Simulation summary

MgBe₂Se₃ [Cc] by HSE06 hybrid DFT → calculated least direct gap 3.86 eV
V₂SiO₅ [P1̄] by r²SCANh → calculated least direct gap 2.23 eV, density 4.22 g/cm³, energy above competing phases 15 meV/atom
ordered MgTe₀.₇₅S₀.₂₅ [Pmm2] by HSE06+D3 → calculated least direct gap 2.78 eV, calculated band gap with spin-orbit coupling 2.59 eV, density 3.66 g/cm³, energy above competing phases 105 meV/atom
orthorhombic ZnGeN₂ [Pna2₁] by HSE06 hybrid DFT → calculated least direct gap 3.28 eV, calculated band gap with spin-orbit coupling 3.28 eV, density 6.06 g/cm³, energy above competing phases -201 meV/atom; vs expt.: band gap 3.4 eV (vapor-liquid-solid grown, photoluminescence), band gap 3.42 eV (powder)
ZnTeO₄ [P2/c] by HSE06 hybrid DFT → calculated least direct gap 3.09 eV, calculated band gap with spin-orbit coupling 2.78 eV
half-Heusler ZrPdSn by HSE06 hybrid DFT → calculated least direct gap 1.45 eV, calculated band gap with spin-orbit coupling 0.63 eV
Ho₆WO₁₂ [R3̄] by HSE06 hybrid DFT (remark: 4f levels left out) → calculated least direct gap 4.51 eV, calculated band gap with spin-orbit coupling 4.33 eV
Ba2ZrSnO6 [Fm-3m] by HSE06 hybrid DFT → calculated least direct gap 5.99 eV, calculated band gap with spin-orbit coupling 5.94 eV, density 6.72 g/cm³, energy above competing phases -10 meV/atom; vs expt.: BaZr0.5Sn0.5O3 (alloy, Pm-3m): band gap 4.2 eV (UV-vis diffuse reflectance at room temperature)
Ge₂Te₃ [P3̄1m] by HSE06 hybrid DFT → calculated least direct gap 1.05 eV
GaSiO3 [I41/a] by HSE06 hybrid DFT → calculated least direct gap 4.62 eV
Na3SbTe3 [P213] by HSE06 hybrid DFT → calculated least direct gap 2.11 eV, calculated band gap with spin-orbit coupling 1.86 eV
AlTaO₄ [C2/m] by HSE06 hybrid DFT → calculated least direct gap 6.08 eV, calculated band gap with spin-orbit coupling 5.75 eV
TbBi₂O₄Cl [P4/mmm] by HSE06 hybrid DFT (remark: 4f levels left out) → calculated least direct gap 2.73 eV, calculated band gap with spin-orbit coupling 2.21 eV
ordered In₀.₇₅Ga₀.₂₅Te [I4̄2m] by r2SCAN meta-GGA → calculated least direct gap 0.16 eV
RbC₃O₃ [C2/m] by HSE06 hybrid DFT → calculated least direct gap 1.56 eV, calculated band gap with spin-orbit coupling 1.56 eV
cubic Sr₂Si [Fm3̄m] by HSE06 hybrid DFT → calculated least direct gap 0.75 eV
2H-MoS2 [P63/mmc] by HSE06 hybrid DFT → calculated least direct gap 2.08 eV
Ba₃Ti₂O₇ [I4/mmm] by HSE06 hybrid DFT → calculated least direct gap 3.42 eV
γ-TeO₂ by HSE06 hybrid DFT → calculated least direct gap 4.48 eV, calculated band gap with spin-orbit coupling 4.12 eV; vs expt.: TeO2 (alpha-TeO2 (paratellurite), P41212): smallest direct gap 3.79 eV (powder, diffuse reflectance spectroscopy); TeO2 (amorphous): optical gap 3.37 eV
thortveitite-type Ca₂As₂O₇ [C2/m] by HSE06 hybrid DFT → calculated least direct gap 5.71 eV
BaSrLaBiO₆ [P1̄] by HSE06 hybrid DFT → calculated least direct gap 3.79 eV
CuIn₅Se₄S₄ [F4̄3m] by HSE06 hybrid DFT → calculated least direct gap 1.14 eV, calculated band gap with spin-orbit coupling 1.01 eV; vs expt.: CuIn5Se4S4 (phase not stated): band gap 1.3 eV (film, spray-pyrolysed)
ordered GeTe₀.₅Se₀.₅ [Pmc2₁] by HSE06 hybrid DFT → calculated least direct gap 1.19 eV
GaCrO₃ [C2/c] by HSE06 hybrid DFT → calculated least direct gap 4.76 eV